Computed values

When AlSb (zincblende, F-43m) is measured, the static permittivity is 11. When wurtzite AlSb in P63mc is calculated with DFT-PBEsol (remark: doubtful), the static permittivity is 13.0.

We ran DFT-PBE on C3Si2Zr in P6_3mc, #186 (remark: doubtful) and found that its static permittivity is 18.0.

We ran DFT-PBE on HfO4Sn in Cmmm, #65 ((001) biaxial strain, ε = +2%) and found that its static permittivity is 19.2.

We ran DFT-PBEsol on H6Mg2Os in Fm-3m, #225 and found that its static permittivity is 16.2.

When HfO8Zr3 in P-42m, #111 is calculated with DFT-PBEsol, the static permittivity is 54.1.

We ran DFT-PBEsol on InGaAl2N4 in Cm (-2.4% uniaxial strain along [010]) and found that its static permittivity is 10.0.

We ran DFT-PBEsol on Ba2ZrSnO6 in P4/mmm and found that its static permittivity is 30.6.

When half-Heusler GeHfPt is calculated with DFT-PBE (remark: doubtful), the static permittivity is 21.1.

We ran DFT-PBEsol on Ca2N2Zn in I4/mmm, #139 ((001) biaxial strain, ε = +1.6%) (remark: doubtful) and found that its static permittivity is 16.6.

We ran DFT (r2SCAN) on Be2MgN2 in P-3m1, #164 and found that its static permittivity is 11.6.

As measured, unstrained O2Si (quartz, P3121) has a static permittivity of 4.52. When alpha-quartz O2Si ((0001) biaxial strain, ε = +1%) is calculated with PBEsol+D3(BJ)-ATM, the static permittivity is 4.7.

Measurements on HfO2 (phase not stated) find a static permittivity of 25 (gate dielectric). When HfO2 in P42/nmc (at 12 GPa) is calculated with DFT-PBEsol (remark: doubtful), the static permittivity is 30.5.

When Ba2HfO6Pb in I4/m, #87 is calculated with DFT-PBEsol, the static permittivity is 30.5.

When CoSiV in F-43m, #216 ((001) biaxial strain, ε = +1%) is calculated with DFT-PBEsol (remark: doubtful), the static permittivity is 43.2.

When unstrained BN (hexagonal, P63/mmc) is measured, the static permittivity is 4.1 (ceramic). We ran DFT-PBEsol on w-BN in P6_3mc, #186 ((0001) biaxial strain, ε = -1.5%) and found that its static permittivity is 6.6.

We ran DFT (r2SCAN) on ScInN2 in P3m1 and found that its static permittivity is 12.3.

Experimentally, BrRb (NaCl type, Fm-3m) has a static permittivity of 4.86. When CsCl-type BrRb in Pm-3m, #221 is calculated with DFT-PBEsol, the static permittivity is 7.9.

When MgO2Zn in P4mm, #99 (+1.5% strain along [001], no Poisson relaxation) is calculated with DFT-PBEsol, the static permittivity is 17.2.

We ran DFT-PBEsol on BN2Sc in P3m1, #156 (in the unit cell of AlBN2) and found that its static permittivity is 15.6.

We ran DFT-PBEsol on vacancy-ordered double perovskite Cl6Rb2Sn (-3% uniaxial deformation along [110]) and found that its static permittivity is 7.6.

We ran DFT (r2SCAN) on C8Si7Sn in Pm, #6 (+4.5% shear deformation between [010] and [001]) and found that its static permittivity is 10.5.

As measured, CO3Zn (R-3c) has a static permittivity of 9.58 (powder, coaxial line at 900 MHz). We ran DFT-PBEsol on smithsonite (CO3Zn) and found that its static permittivity is 9.9.

Experimentally, MgO (phase not stated) has a static permittivity of 9.8 (single crystal, 80 K, at 8 GHz). When h-BN-type MgO (P63/mmc starting geometry) is calculated with DFT (LDA), the static permittivity is 6.7.

We ran DFT-PBEsol on InN4ScY2 in Cm, #8 ((001) biaxial strain, ε = -1%) and found that its static permittivity is 51.8.